First-principles data

B2NP [P3m1] | PET-OMat-S (machine-learned potential) | average volume per atom: 8.8 Å³/atom
PdSi [Pmmn] | DFT (PBEsol) | mean density of states in a window of roughly ±0.2 eV centred on E$_{F}$: 0.247 states/eV per atom | ⟨v$_{F}$⟩: 7.246 10⁵ m/s | Voigt–Reuss–Hill shear modulus: 53.51 GPa | Young's modulus E in the Hill approximation: 145.7 GPa | VRH Poisson's ratio: 0.361 | v$_{L}$ (polycrystal): 5.552 km s⁻¹
Mg3Zn5S8 [Pm], +1% biaxial strain in the (100) plane | DFT-LDA | effective mass of electrons: 0.19 m0
half-Heusler TiCoSb, uniaxial strain ε = +1.2% along [110] | DFT (PBEsol) (remark: without LO-TO splitting) | highest optical phonon frequency at Γ: 264 cm⁻¹; vs experiment: unstrained TiCoSb (half-Heusler, F-43m): highest zone-centre phonon 264 cm⁻¹ (300 K, Raman spectroscopy)